First-principles data

Crystal & Symmetry & System & Method & Remark & Volume [A^3/atom] & measured \\
\hline
rhombohedral ordered GaP0.2As0.2Sb0.6 & R3m & (10-10) in-plane biaxial strain of +0.8% & DFT (PBEsol) & - & 25.9 & - \\
orthorhombic TiCu4Al & Cmmm & - & DFT (r2SCAN) & - & 12.7 & - \\
monoclinic Li3PSe3S & Cm & - & SevenNet-0 (machine-learned potential) & - & 22.9 & - \\
triclinic ordered Mg0.5Zn0.5SiSb1.5P0.5 & P1 & -0.8% uniaxial deformation along [001] & PET-MAD-S 1.6+D3(BJ) (machine-learned potential) & - & 25.7 & - \\
cubic MgZrCu4 & F-43m & - & MS-PBEl & - & 14.3 & - \\
monoclinic ScYAl2N4 & P2/m & - & hybrid DFT (HSE06) & - & 10.6 & - \\
TiMoGe & I4/mmm & - & DFT (r2SCAN) & - & 16.0 & - \\
delafossite PdCoO2 & R-3m & (10-10) in-plane biaxial strain of -0.8% & DFT (PBEsol) & - & 10.0 & - \\
cubic LiHfIrSi & F-43m & - & MS2 & - & 14.4 & - \\
trigonal WMoAgAl9 & P312 & - & DFT (PBEsol) & - & 15.3 & - \\
orthorhombic ScWO4 & Cmmm & - & PET-OMat-S (machine-learned potential) & doubtful: it relaxed to a cell whose proportions differ from the given one's by over 8% & 12.2 & - \\
tetragonal TaMo4 & I4/m & - & DFT (LDA) & - & 15.5 & - \\
orthorhombic RbTaS3 & Amm2 & - & DFT (PBEsol) & - & 23.0 & - \\
rhombohedral AlB4N5 & R3m & - & PET-OMat-S+D3(BJ) (machine-learned potential) & - & 6.7 & - \\
orthorhombic TiSnO4 & Cmmm & - & PET-OMat-S+D3(BJ) (machine-learned potential) & - & 11.5 & - \\
cubic ordered InAs0.25P0.75 & Pm-3m & - & PET-OMat-S (machine-learned potential) & - & 21.8 & - \\
triclinic ordered Mg0.5Cd0.5S & P1 & - & WC & - & 23.4 & - \\
trigonal In3Al3P2Sb4 & P3m1 & - & N12 & - & 28.3 & - \\
hexagonal GaBNAs & P-6m2 & at 1 GPa & rev-vdW-DF2 & - & 15.7 & - \\
tetragonal NaLiS & P4_2/mmc & - & DFT (r2SCAN) & - & 19.5 & - \\
trigonal TaZrS3Te & P3m1 & - & optB86b-vdW & - & 22.5 & - \\
orthorhombic ordered Ga0.25In0.75Sb0.75As0.25 & Pmm2 & - & DFT (r2SCAN) & - & 31.8 & - \\
orthorhombic La2PdPtIn2Ga4 & C222 & - & MACE-MPA-0 (machine-learned potential) & - & 21.2 & - \\
BaSiF6 & R-3m & - & DFT (PBEsol) & - & 12.9 & volume = 13.08 Å³/atom (diffraction) \\
tetragonal TiHfCN & I-4m2 & - & r²SCAN+SOC & - & 11.0 & - \\
TiB3 & C2/m & - & r²SCAN+rVV10 & - & 8.5 & - \\
NaLiSrBr4 & Cm & - & DFT (PBEsol) & - & 30.6 & - \\
delafossite AgInO2 & - & -2.4% uniaxial deformation along [1-100] & DFT (PBEsol) & - & 14.5 & unstrained AgInO2 (R-3m): volume = 14.63 Å³/atom (diffraction) \\
RhPdZnAl & P4mm & -1.5% uniaxial strain along [110] & DFT (PBEsol) & - & 13.4 & - \\
K2NiF4-type Sr2VO4 & - & (100) in-plane biaxial strain of +0.8% & MACE-MPA-0 (machine-learned potential) & - & 13.9 & unstrained Sr2VO4 (I4/mmm): volume = 13.22 Å³/atom (diffraction) \\
orthorhombic PbSe2 & Pnnm & - & DFT (PBEsol) & - & 30.9 & - \\
monoclinic ZrRh5 & P2/m & - & DFT (r2SCAN) & - & 14.8 & - \\